DFT results

When rhombohedral LaMn6GaSn5 [R3m] is calculated with r2SCAN, the highest magnetic moment on any atom is 3.75 μ_B, the magnetization is 0.00 T, the absolute DOS spin polarization at E_F is 0.0 % and the energetic preference for ferromagnetism over the lowest-lying alternative ordering is -18 meV per magnetic atom.

When cubic Sc2ZnGa [Fm-3m] is calculated with r2SCAN, the cell volume per atom is 18.5 A^3/atom.

When orthorhombic AuAsTe [Pca21] is calculated with HSE06, the theoretical band gap E_g is 0.64 eV.

We ran HSE06 on Sr3BiN [Pm-3m] and found that its theoretical band gap E_g is 0.92 eV. Experimentally, it has a band gap of 0.89 eV (powder, diffuse reflectance).

When CuFeO2 [I-42d] is calculated with r2SCAN, the density is 5.44 g/cm³ and the E_coh is 4.71 eV/atom. Measurements on CuFeO2 (delafossite, R-3m) find a density of 5.41 g/cm³.

We ran r2SCAN on monoclinic RhSn4 [C2/m] and found that its cell volume per atom is 24.5 A^3/atom.

When tetragonal NaMnSbO4 [P4/nmm] is calculated with r²SCAN+U, the net magnetic moment μ is 0.00 μ_B/atom.

When triclinic Sr2(HSO4)2(SO4) [P-1] is calculated with DD-r²SCANH with spin-orbit coupling, the theoretical band gap E_g is 9.71 eV.

We ran HSE06 on hexagonal Cu3PS4 (copper(I) tetrathiophosphate) [P63mc] and found that its theoretical band gap E_g is 1.57 eV.

We ran r2SCAN on cubic Ir2VGa [Fm-3m] and found that its E_f is -0.46 eV/atom.

We ran r2SCAN on tetragonal UIrPN [P4/nmm] and found that its highest magnetic moment on any atom is 1.39 μ_B, its magnetization is 0.00 T, its absolute DOS spin polarization at E_F is 0.0 % and its energetic preference for ferromagnetism over the lowest-lying alternative ordering is -58 meV per magnetic atom.

We ran r2SCAN on Cu2Mn4Se5 [Cm] and found that its highest magnetic moment on any atom is 4.25 μ_B, its magnetization is 0.00 T and its energetic preference for ferromagnetism over the lowest-lying alternative ordering is -120 meV per magnetic atom.

When monoclinic K2CuPtCl6 [P21] is calculated with r²SCAN+rVV10 (remark: the magnetic order is undecided), the net magnetic moment μ is 0.10 μ_B/atom.

We ran r²SCAN+rVV10 on orthorhombic TlLu2CuS4 [Cmcm] (remark: without LO-TO splitting) and found that its highest phonon wavenumber at q = 0 (without LO–TO splitting) is 341 1/cm.

When trigonal BaAlO(BO3) [P3] is calculated with r2SCAN, the density is 4.01 g/cm³, the energy relative to the most stable decomposition products is 66 meV atom⁻¹ and the E_coh is 6.36 eV/atom.

When NiFe2O4 [Pmma] is calculated with r²SCAN+U, the density is 5.23 g/cm³. Experiment gives NiFe2O4 (trevorite, Fd-3m) a density of 5.369 g/cm³ (298 K, X-ray cell volume).

When tetragonal Y2MnCoC2 [P42/mnm] is calculated with r2SCAN, the density is 5.49 g/cm³, the E_coh is 5.61 eV/atom and the density of states at the Fermi level is 0.22 per eV per atom.

When trigonal Yb3Mg2Ga [P-3m1] is calculated with r2SCAN, the theoretical band gap E_g is 0.00 eV.

We ran r²SCAN with independent particles and HSE06's gap, at long wavelengths on Ca2Si [Fm-3m] (gap: HSE06, wavelength: 589, thickness: 500) and found that its n(0) (IPA) is 3.15 and its Δn(ω→0) in the IPA is 0.000. In the lab, Ca2Si (Pnma) shows a refractive index of 3.53 (film, transmission and reflection spectra).

When tetragonal LiFeO2 (lithium iron dioxide) [P-4m2] is calculated with r²SCAN+U, the net magnetic moment μ is 0.00 μ_B/atom.

We ran HSEsol on Cs2AgCl4 [I4/mmm] and found that its E_f is -1.43 eV/atom.

When trigonal Na2TiTeO6 [P-31c] is calculated with r2SCAN, the density is 4.23 g/cm³, the energy relative to the most stable decomposition products is 18 meV atom⁻¹ and the E_coh is 4.73 eV/atom.

We ran r2SCAN on rhombohedral Li4MnO3 [R-3m] and found that its net magnetic moment μ is 0.00 μ_B/atom.

When rhombohedral BaPdH6 [R-3m] is calculated with r2SCAN, the cell volume per atom is 12.1 A^3/atom.

When cubic ScCrRh6C [F-43m] is calculated with PBE, the highest magnetic moment on any atom is 2.69 μ_B, the magnetization is 0.19 T, the absolute DOS spin polarization at E_F is 20 % and the energetic preference for ferromagnetism over the lowest-lying alternative ordering is 167 meV per magnetic atom.

When HgAl2S4 [I-4] is calculated with r2SCAN, the cell volume per atom is 22.8 A^3/atom. When HgAl2S4 (I-4) is measured, the volume is 22.07 Å³/atom (diffraction).

We ran r²SCAN+U on monoclinic FePO4 (iron(III) phosphate) [Pc] and found that its E_f is -2.17 eV/atom. Experiment gives FePO4 (heterosite, Pnma) a formation enthalpy of -299.6 kcal/mol.

When cubic Pt3O4 (triplatinum tetroxide) [Pm-3n] is calculated with PBEsol, the density is 12.45 g/cm³ and the density of states at the Fermi level is 0.58 per eV per atom. Measurements on Pt3O4 (cubic) find a density of 12.3 g/cm³.

When RbAgHfTe3 [Cmcm] is calculated with PBE, the E_f is -0.73 eV/atom.

When orthorhombic K2CuTaSe4 [Fddd] is calculated with HSE06, the E_f is -1.08 eV/atom.

When trigonal Li2ZrSb2 [P-3m1] is calculated with r2SCAN, the cell volume per atom is 23.1 A^3/atom.

When hexagonal Pt3Ga [P63/mmc] is calculated with r2SCAN, the E_f is -0.37 eV/atom. When Pt3Ga (Pm-3m) is measured, the formation enthalpy is -0.428 eV/atom (powder, direct synthesis calorimetry at 1373 K).